Calculated properties

When Li4CaEuPb2 in P4/mmm is calculated with r²SCAN+rVV10, the magnetic moment per atom is 0.00 μB per atom.

We ran GGA-PBE on MgIn2S4 (magnesium indium sulfide) in Fd-3m, #227 and found that its theoretical density is 3.93 g cm⁻³, its E_hull (compound itself excluded from the hull) is 11 meV/atom and its cohesive energy Ec is 3.45 eV per atom. When MgIn2S4 (Fd-3m) is measured, the density is 4.132 g/cm³ (spinel, X-ray density).

When NaHg4F5 in P2_1/m, #11 is calculated with PET-MAD, harmonic (on a structure that the potential relaxed and DFT didn't), the lowest zone-center optical phonon frequency (MLIP, imaginary shown as negative) is -28 cm-1, the maximum phonon frequency at Γ from a machine-learned interatomic potential (no NAC) is 422 cm-1, the lowest phonon frequency at cell-doubling wavevectors from a machine-learning potential (negative if imaginary) is -28 cm-1, the largest imaginary phonon frequency from a machine-learning potential (given as negative, 0 if none) is -28 cm-1 and the maximum phonon frequency (machine-learning potential) is 422 cm-1.

When B3Se2S3I4 in P2/m is calculated with r²SCAN+rVV10, the calculated band-gap energy is 0.61 eV.

We ran HSE on Rb2AlHF4 in P4/mmm and found that its calculated smallest direct gap is 7.26 eV.

When Rb2PuO4 in I4/mmm is calculated with r²SCAN, the V/N is 18.5 A^3/atom.

When Rb2SnO2 in P212121 is calculated with GGA-PBE, the theoretical density is 4.13 g cm⁻³, the E_hull (compound itself excluded from the hull) is -22 meV/atom and the cohesive energy Ec is 3.55 eV per atom.

When LiGdSiSe4 in Pnma is calculated with r²SCAN (remark: the magnetic order is undecided), the max. atomic moment is 6.99 μB, the saturation magnetisation μ_0M_s is 0.00 T and the energy advantage of parallel spin alignment over the best alternative arrangement is 0.0 meV per magnetic atom.

When MnRu in P6_3/mmc, #194 is calculated with GGA-PBE, the magnetic moment per atom is 0.00 μB per atom.

We ran PBEsol+DMFT at 600 K, paramagnetic on Mn5O8 in C2/m, #12 (double counting: following, kelvin: 600) and found that its PM-state E_gap (DMFT) is 2.6 eV, its largest dynamically screened local magnetic moment along a single axis in the paramagnetic phase (DMFT) is 4.8 μB and its largest unscreened (instantaneous) local moment along one axis within DMFT is 4.83 μB.

When Na3ScCl6 in P21/c is calculated with GGA-PBE, the magnetic moment per atom is 0.00 μB per atom.

When ZnCr2Se4 in P6_3mc, #186 (double counting: following, kelvin: 600) is calculated with PBEsol+DMFT at 600 K, paramagnetic, the PM-phase electronic gap within DMFT is 0.9 eV, the largest dynamically screened local magnetic moment along a single axis in the paramagnetic phase (DMFT) is 3.3 μB and the largest unscreened (instantaneous) local moment along one axis within DMFT is 3.45 μB. Experimentally, ZnCr2Se4 (cubic normal spinel, Fd-3m) has a band gap of 1.28 eV (single crystal, 300 K, optical).

We ran r²SCAN on LiRhVO4 in Imma, #74 and found that its max. atomic moment is 0.78 μB, its saturation magnetisation μ_0M_s is 0.00 T and its energy advantage of parallel spin alignment over the best alternative arrangement is -4.3 meV per magnetic atom.

We ran r²SCAN on SrPbF6 in R-3 and found that its E_f is -2.92 eV per atom.

When Dy3Te2S3 in C2/m, #12 is calculated with r²SCAN (remark: 4f moments left out), the magnetic moment per atom is 0.00 μB per atom.

When Zr5Ni4Al in P4/m is calculated with r²SCAN, the shear modulus G is 45 GPa and the Young modulus is 121 GPa.

We ran r²SCAN on LaFeNi3Cu in P-6m2 and found that its E_f is -0.15 eV per atom.

When TbRu2Si2 in I4/mmm, #139 is calculated with GGA-PBE, the K0 is 151 GPa.

We ran r²SCAN+U+rVV10 on ZnCo2MnO4 in Pmn2_1, #31 (remark: with a gain too small to trust) and found that its spin-spiral wavelength λ is 34 Å, its spin-spiral turn angle between the closest neighbors that turn, measured from collinear alignment is 76 ° and its magnitude of the spin-spiral wave vector q is 106 ° per nm.

We ran r²SCAN+rVV10 on NaH2P3O6F6 in Cc, #9 and found that its magnetic moment per atom is 0.00 μB per atom.

We ran r²SCAN on Y6CoBi2 in P-62m, #189 and found that its max. atomic moment is 1.34 μB, its saturation magnetisation μ_0M_s is 0.16 T and its unsigned degree of spin polarisation at EF is 35 %.

When Mn2VPN4 in P2_1, #4 is calculated with r²SCAN (remark: the magnetic order is undecided), the max. atomic moment is 3.74 μB, the saturation magnetisation μ_0M_s is 0.00 T and the energy advantage of parallel spin alignment over the best alternative arrangement is -86 meV per magnetic atom.

When TlTbF6 in Amm2 is calculated with r²SCAN+rVV10 (remark: 4f moments left out), the magnetic moment per atom is 0.00 μB per atom.

When CaBiO2Cl in I4mm, #107 is calculated with r²SCAN, the theoretical density is 5.63 g cm⁻³, the E_hull (compound itself excluded from the hull) is 29 meV/atom and the cohesive energy Ec is 4.48 eV per atom.